Computed values

Pb₂Se₃Sn (P3̄m1, no. 164), at 2 GPa by hybrid DFT (HSE06) -> computed lowest direct bandgap 0.379 eV [experiment: Pb2Se3Sn (alloy, Fm-3m): band gap = 0.1 eV (film, doped, 2 K, infrared Landau-level magneto-spectroscopy)]
AlGa₂N₄Y (Pm, no. 6) by HSEsol -> computed lowest direct bandgap 3.195 eV
Na₂S (P6₃/mmc, no. 194), at 8 GPa by DFT (r2SCAN) -> computed lowest direct bandgap 3.036 eV
O3-type CoNaO₂, +3% uniaxial strain along [1-100], other dimensions held by DFT (PBEsol) (remark: doubtful) -> computed lowest direct bandgap 0.854 eV
O₄TaY (P4̄m2, no. 115), at 4.5 GPa by DFT (LDA) -> computed lowest direct bandgap 2.635 eV [experiment: O4TaY (C2/c) at ambient pressure: band gap = 5.0 eV (transmittance)]
PtS₄Sn, 2D slab, +1% uniaxial strain along a shortest lattice vector by BLYP -> computed lowest direct bandgap 1.632 eV
BaCdF₄ (R3̄m, no. 166) by HSE06@PBE -> computed lowest direct bandgap 6.494 eV
AlCuO₆Ti₂ (R3, no. 146), -1.5% biaxial strain in the (0001) plane by AM05+U -> computed lowest direct bandgap 2.139 eV
HfO₆Zr₂ (Immm, no. 71) by DFT (PBEsol) -> computed lowest direct bandgap 3.629 eV
beta-O₆P₂Zn, +1% biaxial strain in the (001) plane by DFT (PBEsol) -> computed lowest direct bandgap 4.803 eV
HfSSe (P3m1, no. 156) by GW (G0W0 from LDA) -> computed lowest direct bandgap 2.258 eV
O₆PbSr₂Ti (P4/mmm, no. 123) by DFT (PBE) -> computed lowest direct bandgap 0.594 eV
HfSiC2 (P3m1), -3% biaxial strain in the (0001) plane by DFT (PBE) -> computed lowest direct bandgap 0.892 eV
LaO₆RbSrTe (F4̄3m, no. 216), +1.6% biaxial strain in the (111) plane by HSE06@PBE (remark: doubtful: the cells may differ in a second way, such as a distortion that only some of them made, so their differences needn't come from the stated change) -> computed lowest direct bandgap 4.750 eV
O1-NiO₂, -1% biaxial strain in the (0001) plane by DFT (LDA) -> computed lowest direct bandgap 0.960 eV
Ge₂HfO₈Sn (Cm, no. 8) by PBEsol0 -> computed lowest direct bandgap 4.874 eV